Simulation summary

| crystal | space group | case | method | remark | result | experiment |
|---|---|---|---|---|---|---|
| CuF3 | C2/m | - | HSE06+D3(BJ) | - | calculated band gap 3.65 eV | - |
| ReRb3O4 | I-42m | lattice fixed to that of Cs3ReO4 | GGA-PBEsol | - | lowest optical phonon at the zone centre (negative if imaginary) 41.27 cm⁻¹; mean electronic relative permittivity 3.090; long-wavelength refractive index (mean over directions) 1.758 | - |
| GaNi2Sc2 | Immm | lattice fixed to that of Sc2Ni2Si | r²SCAN | without LO-TO splitting | top optical phonon 295 cm⁻¹ | - |
| gallium nitride | - | under uniaxial strain of +1.2% in the [1-100] direction | GGA-PBEsol | - | volume 11.4 Å³ per atom | unstrained GaN (P63mc): volume = 11.52 Å³/atom (diffraction) |